* monoclinic MgIn$_{4}$Sn (space group C2/c): DFT-r2SCAN atomic volume 25.6 Å^3/atom
* monoclinic Rb$_{2}$CaCd$_{2}$S$_{4}$ (space group C2/m): r²SCAN+rVV10 atomic volume 26.9 Å^3/atom
* monoclinic Cs$_{3}$NaTh$_{2}$Se$_{6}$ (space group C2/m): r²SCAN+rVV10 atomic volume 34.5 Å^3/atom
* rhombohedral ScPuO$_{4}$ (space group R$\bar{3}$m): r²SCAN+U atomic volume 11.7 Å^3/atom
* tetragonal Hf$_{2}$Zn$_{2}$In (space group P4/mbm): DFT-r2SCAN atomic volume 18.4 Å^3/atom
* orthorhombic GdCo$_{2}$SiC (space group Cmcm): DFT-r2SCAN atomic volume 13.1 Å^3/atom
* tetragonal EuMgPb$_{2}$ (space group P4/mmm): DFT-r2SCAN atomic volume 28.0 Å^3/atom
* Ca5Zn3 (space group I4/mcm): DFT-r2SCAN atomic volume 29.4 Å^3/atom
* tetragonal MgNiPt$_{2}$ (space group I4/mmm): DFT-r2SCAN atomic volume 14.2 Å^3/atom
* tetragonal ScAg$_{8}$Zn$_{4}$ (space group I4/mmm): DFT-r2SCAN atomic volume 16.9 Å^3/atom
* hexagonal Sr$_{2}$Au$_{7}$Zn$_{12}$ (space group P$\bar{6}$): DFT-r2SCAN atomic volume 18.0 Å^3/atom
* orthorhombic CsTlRuF$_{6}$ (space group Imm2): DFT-r2SCAN atomic volume 21.2 Å^3/atom
* orthorhombic SrLaO$_{2}$I (space group Cmcm): r²SCAN+rVV10 atomic volume 24.0 Å^3/atom
* trigonal AcPtBr (space group P$\bar{3}$m1): r²SCAN+rVV10 atomic volume 31.5 Å^3/atom
* NbV4W (space group F-43m): DFT-r2SCAN atomic volume 14.6 Å^3/atom
* Cs3Ga2As3 (space group P21/m): r²SCAN+rVV10 atomic volume 31.8 Å^3/atom
* hexagonal Sc$_{4}$GaC$_{2}$Bi (space group P$\bar{6}$m2): DFT-r2SCAN atomic volume 18.0 Å^3/atom
* Mg3Si2O5(OH)4 (space group P63cm): r²SCAN+rVV10 atomic volume 9.8 Å^3/atom [measured: volume = 9.89 Å³/atom (diffraction)]
* monoclinic K$_{3}$DySc$_{2}$Te$_{6}$ (space group C2/m): r²SCAN+rVV10 atomic volume 32.9 Å^3/atom
* cubic ZrB$_{12}$ (space group Fm$\bar{3}$m): DFT-r2SCAN atomic volume 7.8 Å^3/atom [measured: volume = 7.81 Å³/atom (140 K, diffraction)]
* rhombohedral K$_{2}$CaSnBr$_{6}$ (space group R3): r²SCAN+rVV10 atomic volume 35.1 Å^3/atom
* Hf4Fe2Ga5 (space group P2/m): DFT-r2SCAN atomic volume 17.1 Å^3/atom
* Sr4Nb2O9 (space group C2/c): DFT-r2SCAN atomic volume 14.3 Å^3/atom
* Y2RuGe2 (space group C2/m): DFT-r2SCAN atomic volume 20.6 Å^3/atom
* trigonal PbZrV$_{2}$O$_{8}$ (space group P$\bar{3}$m1): DFT-r2SCAN atomic volume 15.8 Å^3/atom
* orthorhombic YIrZn (space group Pnma): DFT-r2SCAN atomic volume 18.8 Å^3/atom
* tetragonal Hf$_{2}$Cu$_{2}$Ga (space group P4/mbm): DFT-r2SCAN atomic volume 16.4 Å^3/atom
* monoclinic Na$_{2}$CaPuO$_{4}$ (space group P2/m): r²SCAN+U atomic volume 14.0 Å^3/atom
* Nb2Ni2In (space group P4/mbm): DFT-r2SCAN atomic volume 15.4 Å^3/atom
* Cr2Ni3B6 (space group Amm2): DFT-r2SCAN atomic volume 7.9 Å^3/atom
* monoclinic Yb(HF)(BF$_{4}$)$_{2}$F (space group P2$_{1}$/m): DFT-r2SCAN atomic volume 10.8 Å^3/atom
* monoclinic LaZrF$_{7}$ (space group P2$_{1}$): DFT-r2SCAN atomic volume 17.4 Å^3/atom